Calculated properties

compound; symmetry; case; expt.; theory; result
Cs2NaLiBr4; P4/mmm; -; -; r²SCAN+rVV10; mean atomic volume 36.4 Å^3/atom
Ni5Na3O10Br2; #1; -; -; r²SCAN+U; mean atomic volume 14.8 Å^3/atom
RbAg2AsO4; I-42m; -; -; HSE06; computed E_gap 2.20 eV
Al4Pa; #74; neutral V(Pa) center; -; r2SCAN; "formation energy of a vacancy of the most electropositive element 2.72 eV; net moment change per monovacancy (ΔM_vac) 0.00 μB"
Ba2Co2O5; C2; -; -; r²SCAN+U; mean atomic volume 15.7 Å^3/atom
L12 ScGa3; Pm-3m; -; -; r2SCAN; magnetic moment 0.00 Bohr magnetons per atom
RuKF6; #166; -; -; r²SCAN linear response, Monte Carlo; linear-response Néel temperature TN 7 K
Na3AlAs2; Ibam; -; -; r²SCAN+rVV10; "modulus of rigidity 15 GPa; modulus of elasticity 39 GPa"
AuNaF2; #166; -; -; r²SCAN+rVV10; computed E_gap 1.72 eV
Ta2ZrB2C; #65; -; -; r2SCAN; magnetic moment 0.00 Bohr magnetons per atom
LiLaC2O6; #15; -; -; r2SCAN; magnetic moment 0.00 Bohr magnetons per atom
TaRbTe3; #194; -; -; HSE06; computed E_gap 0.00 eV
FeNpSi2; #63; -; -; r2SCAN; magnetic moment 0.00 Bohr magnetons per atom
SnHf2O6; #58; -; -; an optimally tuned hybrid (PBE-based); "optimally tuned short-range exact-exchange fraction 26.0 %; Wannier spread Ω of the orbital used for tuning 0.94 Å²"
CrZrB4; #65; -; -; r2SCAN; formation energy per atom -0.72 eV atom⁻¹
TaLi3O4; #217; -; TaLi3O4 (alloy, Fm-3m): smallest direct gap 4.95 eV (diffuse reflectance); HSE06; "computed lowest direct bandgap 6.14 eV; crystal density 5.94 g/cm^3; energy relative to competing phases -19 meV per atom"